Within HISS, SrMgZnAgSi2 in Cm is found to have a theoretical Eg of 0.00 eV. Within GGA-PBEsol, wurtzite CdO in P63mc (remark: without LO-TO splitting) is found to have a highest Γ-point phonon frequency of 436 cm⁻¹. Measurements on CdO (rocksalt, Fm-3m) find a highest zone-centre phonon of 262 cm⁻¹ (infrared measurements). Within r²SCAN, Ca4PCl5 in C2/m (-1% uniaxial strain along [100]) is found to have a longest Ca bond length in the first coordination shell of 2.908 Å and a strain averaged over the two transverse directions of 0.195 %. Within HSE, Cs2RbTlCl4 in I4/mmm is found to have a theoretical direct band gap of 4.981 eV. Within SG4, Ga2SbSe in C2/m is found to have an average DOS within approximately ±0.4 eV of the Fermi level of 0.370 states/eV per atom. Within GGA-PBEsol, Zn2AsN3 in Cmc21 is found to have an average electron effective mass of 0.18 m_0. Na3TeO3F3 in R3 (at 3 gigapascals) was studied in GGA-PBEsol, where its frequency of the lowest Γ-point optical mode (negative values denote imaginary frequencies) equals 131.6 cm⁻¹. Within MS1, Sr2CaO2ClBr in I4mm is found to have a ΔEf of -2.66 eV atom⁻¹. Mg2SnSiN4 in I-42m (uniaxial [100] strain of -4.5%) was studied in r²SCAN+D3(BJ), where its static dielectric constant κ equals 8.8. Ba2Mg3Ge in R-3m was studied in GGA-PBEsol, where its average DOS within approximately ±0.2 eV of the Fermi level equals 0.694 states/eV per atom. Within RS-DDH, Cu2SnCl6 in R3 ((0001) biaxial strain, ε∥ = +3%, ε⊥ = 0) is found to have a theoretical Eg of 2.54 eV. Within PBEsol+DMFT, VFeF6 in R-3 ((0001) biaxial strain, ε = -1%) is found to have a maximum dynamically screened moment of a d shell in the paramagnetic state of 4.860 Bohr magnetons and a maximum equal-time d-shell moment of 4.873 Bohr magnetons. Within PET-MAD-S 1.6 (machine-learned potential), K4Au4Se3S in Pm is found to have a ΔEf of -0.85 eV atom⁻¹. Within HSE, Zr2Zn2AlIn3 in Fmmm is found to have a theoretical Eg of 0.00 eV. Within r²SCAN, Al3GaO6 in Pc (+2% [010] uniaxial strain, lateral dimensions fixed) is found to have an average nearest-neighbor distance of 1.883 Å, a shortest bond length from O to its first coordination sphere of 1.869 Å and a longest O bond length in the first coordination shell of 2.138 Å. Within PET-MAD-S 1.6 (machine-learned potential), beta-hafnium molybdate ((001) biaxial strain, ε = -2%) is found to have a volume per atom of 12.5 Å³/atom.